According to HSE06+BSE, KTlI2 [R3m] (on the lattice of RbTlI2) has a n(589 nm) with excitonic effects of 2.284.
At the HSE06+BSE level, CaO [F-43m] shows a n(589 nm) with excitonic effects of 1.984. Experimentally, CaO (cubic, Fm-3m) has a refractive index of 1.838 (at 589 nm, 298 K).
According to HSE06+BSE, GaAl2N3 [P63mc] (+1% biaxial strain in the (0001) plane, other dimensions held) has a n(589 nm) with excitonic effects of 2.284. Measurements on GaAl2N3 (alloy, P63mc) find a refractive index of 2.174 (film, in the basal plane, prism coupling at 632.8 nm).
According to HSE06+BSE, Ga3SiCN3 [Pm, No. 6] has a n(589 nm) with excitonic effects of 2.439.